Calculated properties

hexagonal ZnTe (P63mc, hexagonal), +1.5% biaxial strain in the (10-10) plane by PET-MAD-S 1.6 (machine-learned potential) -> mean κ_lat (T = 300 K) 20.31 W m-1 K-1, basal-plane (⊥ c) lattice thermal conductivity at T = 300 K 20.43 W m-1 K-1, c-axis component of the lattice thermal conductivity tensor at 300 K 20.07 W m-1 K-1, average lattice thermal conductivity of the isotopically pure crystal at 300 K 21.25 W m-1 K-1 [experimental value: unstrained ZnTe (F-43m): thermal conductivity 13.21 W/(m K) (295 K, photopyroelectric diffusivity and effusivity); unstrained ZnTe (cubic, F-43m): thermal conductivity 0.18 W/(cm K) (300 K)]
MoCu5 intermetallic (Cmmm, orthorhombic), on the lattice of MoNi5 by GGA-PBEsol -> lowest zone-centre optic mode frequency (negative when imaginary) 162.3 cm-1
CsSnF2Br (Cm, monoclinic), -1.5% uniaxial strain along [010] by PBEsol+D3(BJ) -> volume 26.9 Å^3/atom
Ag2UO4 (I4/mmm) by GGA-PBEsol -> hole effective mass (harmonic mean over directions) 1.127 mₑ, GH 25.85 GPa, isotropic Young's modulus in the Voigt–Reuss–Hill (VRH) scheme 72.03 GPa, C11 176.7 GPa, C12 79.71 GPa
GeBiTe3 (R-3, rhombohedral), +4.5% uniaxial strain along [1-100] by r2SCAN+D3(BJ) (remark: without LO-TO splitting) -> highest phonon wavenumber at q = 0 (without LO–TO splitting) 289 cm-1
Sr2CaO3 (strontium calcium oxide) (P-3m1, trigonal), +1% biaxial strain in the (0001) plane by r2SCAN meta-GGA -> lowest zone-centre optic mode frequency (negative when imaginary) 99.60 cm-1, mean κ_lat (T = 300 K) 7.093 W m-1 K-1, basal-plane (⊥ c) lattice thermal conductivity at T = 300 K 7.168 W m-1 K-1, c-axis component of the lattice thermal conductivity tensor at 300 K 6.942 W m-1 K-1, average lattice thermal conductivity of the isotopically pure crystal at 300 K 7.118 W m-1 K-1
NaMgBO3 (P-1, triclinic) by mTASK (remark: doubtful) -> hole effective mass (harmonic mean over directions) 4.630 mₑ
Cu3Au-type PdCu3, at 4.5 GPa by GGA-PBEsol -> mean density of states in a window of roughly ±0.2 eV centred on EF 0.380 states/eV per atom, Fermi-surface average of vF 6.970 10⁵ m/s
Zr6Ag3AlIn2 intermetallic (Cmmm, orthorhombic) by r2SCAN meta-GGA -> mean density of states in a window of roughly ±0.4 eV centred on EF 0.737 states/eV per atom, maximum phonon frequency at Γ (simulation cell) 259.6 cm-1, enthalpy of mixing ΔH_mix from the P4/mmm end members Zr2AgAl and Zr2AgIn 8.497 meV per atom
Hf2Mn3Ir (R-3m) by GGA-PBEsol (remark: not the ground state) -> E_f -0.45 eV/atom
FeRhSi2 (iron rhodium silicide) (P4/mmm, tetragonal) by r2SCAN+SOC -> calculated bandgap 0.00 eV
Bi2AsSe2 (C2/m, monoclinic) by r2SCAN meta-GGA (remark: doubtful: the gap is so narrow that the bands may be inverted) -> electron band mass 0.19 mₑ
Ti3AlC (Pm-3m) by OFR2 -> mean density of states in a window of roughly ±0.4 eV centred on EF 0.664 states/eV per atom
In2BiSbS6 (Pmn21, orthorhombic), +1.5% biaxial strain in the (100) plane by MACE-MPA-0 (machine-learned potential) -> strain energy 1.350 meV per atom, direction-averaged in-plane stress σip (positive for tension) 0.528 GPa
Sn2PbSi (tin lead silicide) (C2, monoclinic) by MS0 -> mean density of states in a window of roughly ±0.2 eV centred on EF 0.053 states/eV per atom
Cs2Rb2K3NaS4 (Fmm2, orthorhombic) by MACE-MPA-0+D3(BJ) (machine-learned potential) -> volume 32.6 Å^3/atom